Simulation summary

[DFT-PBE] PdNi₃ [Cmmm, no. 65], +1% uniaxial strain along [001]: calculated band gap Eg = 0.00 eV
[GW (G0W0@PBE)] Al2O3 [R3m]: calculated band gap Eg = 6.58 eV; vs observed: Al2O3 (corundum, R-3c): band gap = 9.1 eV (300 K, normal-incidence specular reflectance)
[GW (G0W0@PBE)] YTlBr₄ [Cmmm, no. 65]: calculated band gap Eg = 4.73 eV
[PBEsol0] ZnSe: calculated band gap Eg = 2.52 eV; vs observed: band gap = 2.6 eV (0 K)
[DFT (r2SCAN)] GeScGaS₄ [R3m, no. 160] (remark: doubtful: so small a gap may close between the k-points): calculated band gap Eg = 0.02 eV
[hybrid DFT (HSE06)] ScIn₂GaN₄ [P3m1, no. 156], +2.4% biaxial strain in the (0001) plane, other dimensions held: calculated band gap Eg = 1.63 eV
[r2SCAN0] Cs₂TeSe₂ [Cmc2₁, no. 36], +1.6% uniaxial strain along [010], other dimensions held: calculated band gap Eg = 2.39 eV
[DFT-PBE] SnGe₂Se₃ [P3m1, no. 156]: calculated band gap Eg = 0.40 eV
[hybrid DFT (HSE06)] SnGeSi₂O₈ [Pmmm, no. 47]: calculated band gap Eg = 4.27 eV
[HSE06@PBE] Ge₃Si₃N₈ [Imm2, no. 44]: calculated band gap Eg = 3.52 eV
[GW (G0W0@PBE)] HfZrGe₂O₈ [C2/m, no. 12], +0.5% uniaxial strain along [010]: calculated band gap Eg = 2.92 eV
[DFT-PBEsol] Lu [P6₃/mmc, no. 194]: calculated band gap Eg = 0.00 eV; vs observed: band gap = 0 eV (a metal, no gap)
[PBE0@PBE] CaCN₂ [R3̄m, no. 166], -1% biaxial strain in the (0001) plane: calculated band gap Eg = 5.68 eV
[HSEsol] BaCaTi₂O₆ [Cmcm, no. 63], on the lattice of SrCaTi2O6: calculated band gap Eg = 3.41 eV
[rSCAN] AuGa [Cmmm]: calculated band gap Eg = 0.00 eV; vs observed: AuGa (Pnma): band gap = 0 eV (a metal, no gap)
[PBE+D3(BJ)] TaW₃S₄Se₄ [P3m1, no. 156], -1% uniaxial strain along [1-100]: calculated band gap Eg = 0.00 eV